Calculated properties

r²SCAN run on La5Si3 [C2/m], (021) surface finished: surface energy = 0.86 J/m²
r2SCAN+rVV10 run on F6 Mg1 Pd1 [R-3], (01-12) surface plane finished: surface energy = 0.57 J/m²
r2SCAN+rVV10 run on Cd3 S2 Te1 [Fdd2], gap: HSE06, wavelength: 589, thickness: 500 finished: calculated Kane energy of the transition across the least direct gap = 2.19 eV
HSE06 run on Cu2 Ge1 Mg1 Te4 [I-42m] finished: calculated band gap = 0.87 eV
r²SCAN run on Hf15 O32 V1 [P1] (remark: the magnetic order is undecided) finished: largest atomic moment = 0.76 μB, magnetisation = 0.02 T, lead of parallel spins over the best other order = 0.0 meV per magnetic atom
r2SCAN+rVV10 run on Ag1 C3 N3 O1 [Pbca] finished: shear modulus = 6 GPa, Young's modulus = 17 GPa
r²SCAN run on Bi4 O11 Ta2 [P-1], (001) surface plane finished: surface energy = 0.53 J/m²
HSE06 run on wurtzite-derived Zn3MoN4 finished: least vertical distance from the electrons' band to the next, near its edge, in HSE06, up to 5 eV = 0.01 eV
r²SCAN run on C2 Ge1 V3 [P63/mmc] finished: shear modulus = 122 GPa, Young's modulus = 304 GPa
r²SCAN run on Ag16Mg7Ga8SnF56 [C2/m] finished: volume = 13.1 Å³ per atom
the study of a defect (r2SCAN, against HSE06's band edges) run on α-bismuth tetratitanate, substitutional Al impurity at the Ti site finished: dopant's formation energy in mid-gap = 0.47 eV
r²SCAN run on Cu1 Ni2 O4 [C2/m], (31-1) surface plane finished: work function = 5.37 eV
r2SCAN+rVV10 run on wurtzite zinc(II) sulfide finished: shear modulus = 35 GPa, Young's modulus = 91 GPa [measured: shear modulus 33.3 GPa (single crystal), Young's modulus 87.3 GPa (single crystal)]
r2SCANh run on Au2 Ba1 Se4 Si1 [C2221] finished: net moment = 0.00 μB per atom
r2SCAN+rVV10 run on Mg2Pt5Si3 [Cmc21] finished: net moment = 0.00 μB per atom
r²SCAN run on CrNb3S6 [P6322] finished: energy of formation = -1.32 eV per atom